Formula	Space group	System	experiment	Method	Remark	Result
WSe$_{3}$ (tungsten selenide)	P6/mmm	-	-	GGA-PBEsol	-	density 5.494 g/cc; mean nearest-neighbor separation 2.451 Å; a-axis length 9.498 Å; cell length c 4.883 Å; mean distance d$_{avg}$ of the 2 nearest atoms from the Se site 2.454 Å
Ge2As2O5	P-3m1	on the lattice of Ge2V2O5	-	rev-vdW-DF2	-	mean nearest-neighbor separation 2.102 Å; mean distance d$_{avg}$ of the 6 nearest atoms from the As site 2.016 Å
Ag$_{2}$BiO$_{3}$ (silver bismuth oxide)	Pc	+2.25% shear strain between [100] and [010]	-	MACE-MPA-0 (machine-learned potential)	-	strain-induced change in total energy 0.356 meV per atom; shear component of the stress tensor 0.316 GPa
cubic ZnS	-	-	-	PW91	doubtful: it includes the strain energy of another functional's geometry	energy relative to the R3m (form 1) phase -0.88 meV per atom
LaBiAl$_{2}$O$_{6}$ (lanthanum bismuth aluminum oxide)	P4/nbm	-	-	mBJ	-	harmonic average of the effective mass of holes over crystal directions 1.181 m₀
PtCu5	C2/m	-	-	EAM (force field)	-	bulk modulus 141 GPa
Mn3Ge	Pm-3m	-	Mn3Ge (D0_22, I4/mmm): saturation moment per atom = 0.23 μB (298 K, composition Mn3.4Ge)	GGA-PBEsol	-	total magnetic moment per atom 1.3 μB/atom
HfSe$_{2}$ (hafnium selenide)	I$\bar{4}$2d	-	HfSe2 (1T, P-3m1): smallest direct gap = 2.02 eV (reflectivity)	GGA-PBE	-	calculated direct band gap 2.253 eV
MnNiP$_{2}$S$_{6}$	-	sheet, -1% uniaxial strain along a shortest lattice vector	-	GGA-PBE	-	total magnetic moment per atom 0.7 μB/atom
ScAlB$_{2}$N$_{4}$	Pm	-1% uniaxial strain along [001]	-	r²SCAN0	-	calculated bandgap 4.4 eV
LaYO$_{3}$ (lanthanum yttrium oxide)	P3m1	+3% biaxial strain in the (0001) plane	-	vdW-DF-cx	-	strain-induced change in total energy 19.77 meV per atom; average in-plane stress (tensile positive) 6.792 GPa
ordered PbTe$_{0.5}$S$_{0.5}$	P$\bar{4}$m2	-	-	PW91	doubtful: the gap is so narrow that the bands may be inverted	conduction-band effective mass 0.40 m₀
InAgO (indium silver oxide)	Cmme	-	-	r²SCAN	doubtful: it relaxed to a cell whose proportions differ from the given one's by over 8%	formation energy -0.4 eV/atom
antifluorite Rb$_{2}$S	-	-	-	PBE0	-	calculated direct band gap 4.327 eV
T2-V$_{5}$B$_{2}$Si	-	-1.6% biaxial strain in the (100) plane	-	GGA-PBEsol	-	density of states within about 0.4 eV of the Fermi energy 0.465 states/eV per atom; strain-induced change in total energy 9.854 meV per atom; average in-plane stress (tensile positive) -9.305 GPa
simple cubic Ge	-	-	Ge (Fd-3m): volume = 22.64 Å³/atom (298 K, diffraction)	MS2	-	V/N 19 Å³ per atom
PtSi (platinum silicide)	Fm$\bar{3}$m	-	PtSi (orthorhombic, Pnma): density = 12.4 g/cm³ (298 K)	GGA-PBE	-	density 11.51 g/cc; mean nearest-neighbor separation 2.525 Å; a-axis length 5.050 Å; shortest interatomic distance involving Pt 2.525 Å
Ge3Si3N8	C2	+1% uniaxial strain along [100]	-	GGA-PBEsol	-	calculated direct band gap 2.771 eV
Mg$_{2}$Sn$_{2}$As$_{3}$ (magnesium tin arsenide)	R3m	-3% biaxial strain in the (10-10) plane	-	GGA-PBE	-	calculated bandgap 0.0 eV
BaCaTi$_{2}$O$_{6}$ (barium calcium titanium oxide)	P4/mmm	at 12 GPa	-	GLLB-SC	-	calculated direct band gap 4.238 eV
Zn$_{2}$Al$_{2}$O$_{5}$ (zinc aluminum oxide)	P6$_{3}$/mmc	-	-	SevenNet-l3i5 (machine-learned potential)	-	bulk modulus 174 GPa
VSnSe$_{4}$ (vanadium tin selenide)	P$\bar{3}$m1	+0.75% uniaxial strain along [11-20]	-	PBE+D3(BJ)	-	total magnetic moment per atom 0.2 μB/atom
Cu$_{2}$ZnSnO$_{4}$ (copper zinc tin oxide)	P$\bar{3}$m1	-	-	GGA-PBE	doubtful: it includes the strain energy of another functional's geometry	formation energy -0.8 eV/atom
Ca$_{4}$PSbO	Amm2	Amm2 order with 67% unlike pairs	-	HSE06@PBE	-	calculated bandgap 1.9 eV